First-principles data

With HSE06, we obtain for BiBaS3 [Imma, orthorhombic] a calculated E_gap of 0.00 eV. With vdW-DF3-opt2, we obtain for Pd2AgSn [P4/mmm] an atomic volume of 17.0 Å³ per atom. Calculations on ordered Ga0.5Al0.5P0.5Sb0.5 [Pmm2, orthorhombic] with LDA yield an E_f of -0.26 eV atom⁻¹. With GFN1-xTB (tight binding), we obtain for NaAg4Br5 [I4/mmm] (remark: without LO-TO splitting) an ω_max(Γ) of 170 cm^-1. Calculations on ZnAgPO4 [I-4, tetragonal] with r²SCAN+D3(BJ) (remark: doubtful) yield a reciprocal of the direction-averaged inverse hole effective mass of 4.214 m₀. With HSE06, we obtain for La5ScIn2N2 [I4/mmm] a lowest zone-center optical phonon frequency (negative if imaginary) of 41.62 cm^-1. With r2SCAN, we obtain for ordered In0.25Ga0.5Al0.25P [P-4m2, tetragonal] ((001) biaxial strain, ε = -0.5%) a strain-induced change in total energy of 0.461 meV per atom and an average in-plane normal stress (+ tensile, − compressive) of -0.654 GPa. Calculations on Y3Au2Ga [P4/mmm] with rev-vdW-DF2 yield a density of states N(E) averaged over approximately E_F ± 0.2 eV of 0.594 states/eV per atom. With PBEsol, we obtain for IrTiGe [F-43m, cubic] a density of states N(E) averaged over approximately E_F ± 0.2 eV of 1.509 states/eV per atom, an average band velocity magnitude at E_F of 2.223 10⁵ m/s, a G_VRH of 43.16 GPa, an E_Hill of 119.7 GPa, an elastic constant C11 of 226.7 GPa and an elastic constant C12 of 151.3 GPa. With PBEsol, we obtain for Sc4MgC2S [P-6m2, hexagonal] an a-axis length of 3.357 angstrom, a unit-cell parameter c of 14.05 angstrom, a calculated density of 3.151 g/cm^3 and an average nearest-neighbor distance ⟨d_NN⟩ of 2.450 angstrom. With r²SCAN+rVV10, we obtain for HgPbSeTe [P-6m2, hexagonal] (lattice fixed to that of SnHgSeTe) a density of states N(E) averaged over approximately E_F ± 0.2 eV of 0.177 states/eV per atom. With N12, we obtain for KCdIrH6 [F-43m] an electron effective mass of 1.07 m₀. With PBEsol+DMFT, we obtain for V2MgO6 [C2/m, monoclinic] ((010) biaxial strain, ε = -2.4%) a largest persistent d-electron local moment in the paramagnet of 0.000 Bohr magnetons and a maximum instantaneous local moment of a d shell of 1.462 Bohr magnetons. Calculations on Al3CoRu2 [P4/mmm, tetragonal] with PET-OMat-S (machine-learned potential) yield a K_0 of 185 GPa. Calculations on BaIn2PbO6 [R-3] with PBEsol yield an E_f of -1.68 eV atom⁻¹. With r2SCAN, we obtain for Cs2RbTlPd2S4 [Cm] (+2.25% shear strain between [001] and [010]) (remark: without LO-TO splitting) an ω_max(Γ) of 316 cm^-1. With PET-OMat-S (machine-learned potential), we obtain for MoW5N6 [P-62m, hexagonal] a K_0 of 358 GPa. With PET-MAD-S 1.6+D3(BJ) (machine-learned potential), we obtain for Hg3Cd2BeTe6 [P3m1, trigonal] (remark: without LO-TO splitting) an ω_max(Γ) of 468 cm^-1. Calculations on Ga3B2Bi5 [I-4m2, tetragonal] with r²SCAN+SOC yield a density of states N(E) averaged over approximately E_F ± 0.2 eV of 0.119 states/eV per atom. With LDA, we obtain for YbCo2 [Fd-3m] (+2% biaxial strain in the (001) plane) (remark: doubtful) an atomic volume of 13.1 Å³ per atom. Measurements on unstrained YbCo2 (Fd-3m) find a volume of 15.04 Å³/atom (diffraction). Calculations on BaHfRuAs2 [I-4m2] with SevenNet-0 (machine-learned potential) yield a G_VRH of 13.22 GPa, an E_Hill of 36.79 GPa, an elastic constant C11 of 77.06 GPa, an elastic constant C12 of 57.21 GPa, an elastic constant C13 of 42.82 GPa and an elastic constant C33 of 70.73 GPa. Calculations on AuRbCsI [F-43m, cubic] with r²SCAN0 yield a calculated smallest direct gap of 4.615 eV. With PBEsol, we obtain for Au3AgTa6 [Amm2, orthorhombic] a density of states N(E) averaged over approximately E_F ± 0.2 eV of 0.623 states/eV per atom. Calculations on Ga4N2PAs [R3m, rhombohedral] with MS-PBEl (remark: doubtful: it includes the strain energy of another functional's geometry) yield an E_f of -0.07 eV atom⁻¹. Calculations on Sb6O8S [R-3, rhombohedral] with PBEsol yield a mean electronic dielectric constant ε_∞ of 7.458 and a n_avg (long-wavelength limit, mean over directions) of 2.731. With PBEsol, we obtain for MnAgCuSiTe4 [I-4, tetragonal] (lattice fixed to that of CuAgHgSiTe4) a density of states N(E) averaged over approximately E_F ± 0.2 eV of 0.101 states/eV per atom, a spin polarization near the Fermi level of -17.35 % and a highest spin magnetic moment among all atomic sites of 4.294 Bohr magnetons. Calculations on ZrAg2KCsS4 [P2, monoclinic] with HSE06 yield a calculated smallest direct gap of 3.476 eV. Calculations on ordered Cu2Sn0.5Si0.5S3 [Cm, monoclinic] with HSE06 yield an a-axis length of 6.536 angstrom, a lattice constant b of 11.28 angstrom, a unit-cell parameter c of 6.226 angstrom, a calculated density of 4.293 g/cm^3, an average nearest-neighbor distance ⟨d_NN⟩ of 2.240 angstrom and an angle between the a and c axes of the conventional cell of 90.32 deg. With HSE12, we obtain for Au5Pd3Pt4 [Cm, monoclinic] a calculated E_gap of 0.00 eV. With HSE06, we obtain for BaAl2O4 [P6322] (+0.75% uniaxial strain along [1-100]) a calculated smallest direct gap of 5.739 eV, a strain-induced change in total energy of 0.298 meV per atom and a uniaxial tensile stress (negative in compression) of 0.853 GPa. Experimentally, BaAl2O4 (P63) has an optical gap of 6.5 eV (roughly, at 10 K, by ultraviolet excitation spectroscopy, on a powder). With LDA (VWN), we obtain for HfBaF6 [R-3m, rhombohedral] an electron effective mass of 0.70 m₀. Calculations on Fe2Sr3O5 [Immm, orthorhombic] (pressure: 2 GPa) with r2SCAN yield an a-axis length of 3.512 angstrom, a lattice constant b of 3.899 angstrom, a unit-cell parameter c of 20.49 angstrom, a calculated density of 5.379 g/cm^3, an average nearest-neighbor distance ⟨d_NN⟩ of 2.131 angstrom and a min. Fe–1NN distance of 1.950 angstrom. Experimentally, Fe2Sr3O5 (Immm) has a = 3.517, b = 3.954, c = 20.917 Å (synchrotron powder X-ray diffraction, on the paper's own axes).